DFT results

- wurtzite cadmium selenide: hybrid DFT (HSE06) computed lowest direct bandgap 1.622 eV; vs experiment: band gap 1.75 eV (n-type)
- layered hexagonal aluminum nitride [P6_3/mmc, no. 194]: HSE06+D3(BJ) computed lowest direct bandgap 4.722 eV; vs experiment: AlN (F-43m): smallest direct gap 5.93 eV (film, spectroscopic ellipsometry)
- ZrHf2Si3N8 [P1, no. 1], biaxially strained by +1% in the (010) plane: DFT (PBEsol) computed lowest direct bandgap 2.581 eV
- CdI2-type germanium disulfide: GW (G₀W₀@PBE) computed lowest direct bandgap 1.907 eV
- lithium beryllium silicate [C222_1, no. 20], -1.5% (001) biaxial strain, out-of-plane dimension fixed: PBE0@PBE computed lowest direct bandgap 8.569 eV
- TiRbCsCl6 [F-43m, no. 216]: rSCAN computed lowest direct bandgap 2.552 eV
- SnSiO4 [Cmmm], +1.5% biaxial strain in the (010) plane: GW (G₀W₀@PBE) computed lowest direct bandgap 3.638 eV
- GeSc2SeTe3 [Imm2, no. 44]: AM05 computed lowest direct bandgap 0.360 eV
- ordered Cd0.5Zn0.5WO4 [P2, no. 3], uniaxial strain ε = -1.2% along [100]: PBE0@PBE computed lowest direct bandgap 5.434 eV
- SiO2 [P6222]: hybrid DFT (HSE06) computed lowest direct bandgap 7.439 eV; vs experiment: SiO2 (P42/mnm): optical gap 8.75 eV (single crystal, 290 K, optical absorption threshold)
- SnHfSr2S6 [P-3m1, no. 164]: hybrid DFT (HSE06) computed lowest direct bandgap 1.548 eV
- ordered Mg0.4Zn0.6O [Imm2, no. 44], biaxially strained by +2.4% in the (010) plane: RPBE computed lowest direct bandgap 1.590 eV; vs experiment: Mg0.4Zn0.6O (alloy, wurtzite, P63mc): optical gap 4.35 eV (film, 298 K, direct-gap plot, excitonic edge, barrier layer, optical transmittance)
- Ba2SnTiO6 [Amm2]: rev-vdW-DF2 computed lowest direct bandgap 2.560 eV
- rock-salt rubidium chloride, under an applied pressure of 6 GPa: GW (G₀W₀@LDA) computed lowest direct bandgap 8.315 eV; vs experiment: RbCl (rocksalt, Fm-3m) at ambient pressure: band gap 8.2 eV (80 K, direct, Γ15(3/2)-Γ1 interband threshold, optical absorption)
- HCoO2 [Pnnm, no. 58]: HSE03 computed lowest direct bandgap 3.595 eV
- ordered Ge0.5Si0.5O2 [Cmmm, no. 65]: PW91 computed lowest direct bandgap 3.093 eV
- BYNO [Fm-3m, no. 225], biaxially strained by +1% in the (111) plane: GW (G₀W₀@PBE) computed lowest direct bandgap 4.264 eV; vs experiment: unstrained Ba2YNbO6 (Fm-3m): band gap 3.8 eV (powder, diffuse reflectance)
- SnSi2C3 [I-4m2], -1.2% biaxial strain in the (001) plane: HSE06@PBE computed lowest direct bandgap 2.658 eV
- ZrSn3S8 [R-3m], +1.6% uniaxial strain along [0001]: HSE03 computed lowest direct bandgap 1.336 eV
- rutile SnO2 [P42/mnm], +1.5% biaxial strain in the (110) plane: WC computed lowest direct bandgap 0.641 eV; vs experiment: unstrained SnO2 (rutile, P42/mnm): band gap 3.6 eV (direct, low temperature)
- tin monoxide, atomically thin sheet, biaxially strained in plane by -1.6%: WC computed lowest direct bandgap 2.685 eV
- KCsHCl [P4mm, no. 99], uniaxial strain ε = -1.2% along [001]: GW (G₀W₀@PBE) computed lowest direct bandgap 5.620 eV
- ordered InTe0.5Se0.25S0.25 [P3m1, no. 156], biaxially strained by -1.5% in the (0001) plane: DFT (r2SCAN) computed lowest direct bandgap 0.662 eV
- ordered In0.4Ga0.2Al0.4As [Imm2, no. 44]: DFT (LDA) computed lowest direct bandgap 0.547 eV
- SnSi2Ge3 [I-4m2], +3.6% shear strain between [100] and [001]: DFT (r2SCAN) computed lowest direct bandgap 0.333 eV
- ordered Hf0.75Zr0.25S2 [P-42m, no. 111]: HSE06@PBE computed lowest direct bandgap 1.920 eV
- CaH2GeO4 [I-42d, no. 122]: HSE06@PBE computed lowest direct bandgap 6.249 eV
- Zn2CdS3 [P3m1, no. 156], in the MgZn2S3 lattice: HSE06@PBE computed lowest direct bandgap 2.688 eV
- Pb2HfTiO6 [Pmm2]: PBE0 computed lowest direct bandgap 4.343 eV
- Zr2As3PS12 [Pm, no. 6], +0.75% shear, axes [001] and [010]: PBE0@PBE computed lowest direct bandgap 2.681 eV
- PtNa2I6 [Fm-3m, no. 225]: DFT (PBEsol) (remark: doubtful: the gap is so narrow that the bands may be crossed or inverted) computed lowest direct bandgap 0.060 eV
- AlGaInAs3 [P3m1, no. 156]: hybrid DFT (HSE06) computed lowest direct bandgap 0.829 eV